gadolinium molybdenum oxide (Gd2MoO6) (C2/c, monoclinic) by Boltzmann equation in the hybrid HSE06 => off-diagonal share of the lattice thermal conductivity at 300 K in an HSE06 BTE calculation 23.15 %, average frequency-normalised phonon broadening at 300 K at the HSE06 level 2.7 %
strontium bismuth oxide (SrBiO3) (P2_1/c, monoclinic) by derived from HSE06, and from the Bethe-Salpeter equation (on r2SCAN's bands, from G0W0's gap), with any spin-orbit correction => first bright exciton energy with spin-orbit correction 1.80 eV
Sc3Te2S2 (C2/m, monoclinic) by Eliashberg theory (on r2SCAN's linear response, with PBEsol's spin-orbit correction) => Sommerfeld coefficient γ (r2SCAN, SOC-corrected where applicable) 6.10 mJ/(mol K²), r2SCAN superconducting critical temperature from the anisotropic Eliashberg equations with any spin–orbit coupling (SOC) correction applied 0.0 K, electron-phonon coupling constant λ 0.24, isotropic Eliashberg T_c (r2SCAN, SOC-corrected where applicable) 0.0 K, electron–phonon coupling constant times mean square phonon energy (r2SCAN, including any spin–orbit correction) 127 meV², logarithmically averaged phonon energy ħω_log 19.4 meV
magnesium manganese chromium oxide (MgMn3Cr8O16) (P-4m2, tetragonal) by r2SCAN+U => volume 11 Å^3/atom
yttrium indium oxide (Y3InO6) (Ia-3, cubic) by HSE06 hybrid DFT => calculated smallest valence-to-conduction band separation at the same k-point 4.09 eV, calculated E_gap with SO coupling 4.04 eV, volumetric mass density 5.50 g cm⁻³, decomposition energy (negative if stable) 28 meV per atom; vs observed: Y1.5In0.5O3 (alloy, Ia-3): band gap = 4.7 eV (film, UV-vis transmission)
Mg2C3 (Pnnm), (110) surface by r2SCAN meta-GGA => surface energy 1.0 J/m2
MnV2O5 (Cmcm) by HSE06 hybrid DFT => net spin moment 0.0 Bohr magnetons per atom
rhodium boride (Rh7B3) (P6_3mc, hexagonal) by r2SCAN meta-GGA => phonon-limited resistivity at 300 K along the most conductive direction (r2SCAN, with any spin-orbit correction) 104.41 μΩ·cm
strontium dysprosium oxide (SrDy2O4) (Pnma, orthorhombic) by r2SCAN, of the electrons alone, at long wavelengths => optical anisotropy Δn 0.051, refr. index 1.975
ordered Sr0.5Ca0.5CuO2 (P4/mmm, tetragonal) by Boltzmann equation in r2SCAN+U => relative contribution of phonon coherences to the lattice thermal conductivity at 300 K (BTE, r2SCAN+U) 4.81 %, average phonon linewidth-to-frequency ratio at 300 K from the Boltzmann transport equation with r2SCAN+U 2.46 %
hafnium arsenide (HfAs) (P2_13, cubic) by r2SCAN meta-GGA => ΔE_f -1.0 eV atom⁻¹
ordered CuAlTe0.5Se1.5 (C2, monoclinic) by HSE06 hybrid DFT => calculated E_gap 2.1 eV
double perovskite La2FeCrO6 (P2_1/c, monoclinic) by HSE06, on the structure from r2SCAN+U => high-frequency dielectric constant ε_∞ 5.13
Zr9Mo4B (P63/mmc), (30-31) surface by r2SCAN meta-GGA => surface energy 2.1 J/m2
Ag2HgSiTeS3 (Cm) by G0W0 from r2SCAN => G₀W₀ conduction-band complexity factor 1, G0W0 electron effective mass along the lightest direction 0.18 mₑ, largest principal electron effective mass (G₀W₀) 0.25 mₑ, assured N_v*K* for electrons from one-shot GW 1, assured electron density-of-states effective mass (G0W0) 0.20 mₑ
Tl2P2S6 (Immm, orthorhombic), (100) surface by r2SCAN+rVV10 => surface energy 0.2 J/m2